formula & symmetry & theory & result & experimental value \\
\hline
Co2Be11 & I-43m, No. 217 & DFT-r2SCAN & volume 8.4 Å³ per atom & - \\
AgGa3 & R-3m, No. 166 & r2SCAN, from the Fermi surface & mean plasma frequency 8.59 eV & - \\
FeNbO4 & P2_1/c, No. 14 & r2SCAN+U & volume 11.2 Å³ per atom & FeNbO4 (P2/c): volume 10.82 Å³/atom (diffraction) \\
Zr3Zn4Al5 & Pmmm, No. 47 & DFT-r2SCAN & formation energy -0.49 eV per atom & - \\